Simulation summary

At the OFR2 level, a neutral vacancy on the selenium sublattice (site 3 of 3) in TaPtSSe3 (#156) (24-atom supercell) shows a density of states N(E) averaged over approximately EF ± 0.4 eV of 0.411 states/eV per atom.
According to r2SCAN meta-GGA, zinc incorporated on the boron sublattice in Ga2BAs2Sb (#8) (site fraction 1/5) has a ΔE_sub of -0.30 eV.
According to rVV10, the (010) Cu2GeSeTe2 surface (#44) (12.3 Å thick layer) (remark: doubtful: it includes the strain energy of another functional's geometry) has a surface energy σ of 0.45 J/m^2.
At the r2SCAN+rVV10 level, the (010) RuNi5 surface (#59) (3.7 Å thick layer) shows a density of states N(E) averaged over approximately EF ± 0.2 eV of 0.976 states/eV per atom, a spin polarization near EF of -59.22 % and a highest spin moment of any atom of 1.571 μ_B.
At the DFT (PBEsol) level, the (10-10) Ca3RhGa3Ge2 surface (#189) (17.8 Å thick layer) shows a WF of 3.02 eV.
According to DSH, potassium incorporated on the rubidium sublattice in RbCuO2 (#15) (site fraction 1/8) has a computed widest band gap in the vicinity of the Fermi level of 5.460 eV and a computed gap between the highest occupied and lowest unoccupied levels of 5.460 eV.
At the SCAN level, NbSn2PtSe8 (P2/m) shows a density of states N(E) averaged over approximately EF ± 0.4 eV of 0.306 states/eV per atom.
At the DFT (PBEsol) level, the neutral phosphorus self-interstitial in In5AlP3As3 (#1) (24-atom simulation cell, with respect to the elemental phases) shows an E_form of 2.09 eV.
At the r2SCAN meta-GGA level, tantalum incorporated on the zirconium sublattice in Zr2VFe3 (#166) (site fraction 1/8) (remark: doubtful) shows a density of states N(E) averaged over approximately EF ± 0.4 eV of 0.798 states/eV per atom, a spin polarization near EF of 20.13 %, a cell spin magnetic moment of 16.42 μ_B and a highest spin moment of any atom of 2.451 μ_B.
According to DFT (PBEsol), neutral antisite nickel on the rhodium sublattice (next to 2 Ni and 10 Rh) in Rh3Ni (#47) (32-atom host supercell, Rh-rich regime) (remark: doubtful: the cells may differ in a second way, such as a distortion that only some of them made, so their differences needn't come from the stated change) has an E_form of 0.09 eV.
At the DFT (PBEsol) level, the (100) ordered Mn2Ga0.5Al2.5 surface (#12) (17.7 Å thick layer) shows a computed E_gap of 0.00 eV.
At the MACE-MPA-0 (machine-learned potential) level, Sc6FeZn5 (Immm) shows a lowest zone-centre optic mode frequency (negative when imaginary) of 54.12 cm⁻¹.
At the r2SCAN+D3(BJ)-ATM level, indium incorporated on the zinc sublattice (10-fold site) in LuZn12 (#12) (site fraction 1/24) shows a ΔE_sub of 0.87 eV.
At the HSE06 hybrid DFT level, a neutral Nb vacancy (site 1 of 4) in Ti2Nb4CN5 (P1) (36-atom cell, from the pure elements) (remark: doubtful: it includes the strain energy of another functional's geometry) shows an E_form of 1.41 eV.
At the optB86b-vdW level, tantalum incorporated on the zinc sublattice in wurtzite ZnTe (site fraction 1/18) (remark: doubtful: the moment doesn't fit the electron count, so bands are partly filled on this k-mesh) shows a computed widest band gap in the vicinity of the Fermi level of 0.784 eV and a computed gap between the highest occupied and lowest unoccupied levels of 0.000 eV. In experiments on ZnTe (P63mc), the band gap is 2.3 eV (nanostructure, micro-photoluminescence of single nanowires at room temperature).
According to SCAN, a neutral oxygen interstitial defect in MnCr2Se4 (#227) (28-atom supercell) has a cell spin magnetic moment of 44 μ_B and a highest spin moment of any atom of 4.355 μ_B.
At the DFT (PBEsol) level, zinc incorporated on the platinum sublattice in Pt4Ag5 (#139) (site fraction 1/12) (remark: doubtful) shows a ΔE_sub of -1.07 eV.
At the DD-r2SCANH level, SiO2 (#40) shows a computed widest band gap in the vicinity of the Fermi level of 10.62 eV and a computed gap between the highest occupied and lowest unoccupied levels of 10.62 eV. As measured, SiO2 (phase not stated) has a band gap of 9.0 eV (indirect).
At the DFT (PBEsol) level, neutral antisite tantalum on the vanadium sublattice in ZrTaV2Ge2 (#99) (24-atom supercell) shows a density of states N(E) averaged over approximately EF ± 0.4 eV of 0.485 states/eV per atom.
At the SOGGA level, the neutral tellurium self-interstitial in In2HgTe2 (#2) (30-atom supercell) (remark: doubtful: a label or description may not fit the structure that was computed) shows a density of states N(E) averaged over approximately EF ± 0.4 eV of 0.345 states/eV per atom.
According to TASK, the (110) surface of TiRu2Ge (Fm-3m) (6.4 Å film) (remark: doubtful) has a density of states N(E) averaged over approximately EF ± 0.2 eV of 0.624 states/eV per atom.
According to DFT (PBEsol), Mn2Fe2Ni3 (R3m) has an enthalpy of formation of 0.03 eV per atom.
At the TASK level, a neutral Si vacancy (site 2 of 6) in SnSi6 (C2/m) (42-atom cell) (remark: doubtful: the moment doesn't fit the electron count, so bands are partly filled on this k-mesh) shows a computed gap between the highest occupied and lowest unoccupied levels of 0.000 eV.
At the HSE06 hybrid DFT level, the (11-20) ordered Mg0.4Cd0.6Te surface (#160) (9.2 Å thick layer) shows a computed E_gap of 2.56 eV. Experiment gives Mg0.4Cd0.6Te (alloy, F-43m) a band gap of 2.35 eV (film, 5 K).
At the HSE06 hybrid DFT level, the (100) surface of Na2CrO4 (I-42m) (5.5 Å film) shows a computed smallest direct gap of 4.721 eV.
According to HISS, a neutral F vacancy (site 6 of 6) in BaVSnF6 (P1) (27-atom cell) has a computed gap between the highest occupied and lowest unoccupied levels of 0.826 eV, a cell spin magnetic moment of 10 μ_B and a highest spin moment of any atom of 2.316 μ_B.
According to HSE06 hybrid DFT, the (110) RbAuC2 surface (#123) (12.6 Å thick layer) has a computed E_gap of 3.02 eV.
According to DFT (PBEsol), V4FeS4 (#87) has a density ρ of 5.348 g/cm³, an average nearest-neighbor distance of 2.292 Å, a cell parameter a of 8.767 Å, a c of 3.133 Å, an average distance between V and its 7 nearest neighbours of 2.409 Å and an average distance between Fe and its 7 nearest neighbours of 2.507 Å.
At the HSE06 hybrid DFT level, cobalt incorporated on the germanium sublattice in argutite (GeO2) (site fraction 1/8) shows a computed gap between the highest occupied and lowest unoccupied levels of 1.736 eV, a cell spin magnetic moment of 1 μ_B and a highest spin moment of any atom of 0.972 μ_B.
According to rev-vdW-DF2, Zn2Sn2P2BiSb (P1) (remark: doubtful: it includes the strain energy of another functional's geometry) has an energy of mixing ΔE_mix (reference states: ZnSnPSb and ZnSnPBi, both in space group Cc) of 1.482 meV/atom.
According to PET-OMat-S (machine-learned potential), HgMg2S2Te (#156) has an average volume per atom of 27.4 Å3/atom.
According to HSE06 hybrid DFT, a neutral copper interstitial defect in MoZnInF6 (#149) (27-atom supercell) (remark: doubtful) has a computed widest band gap in the vicinity of the Fermi level of 1.597 eV.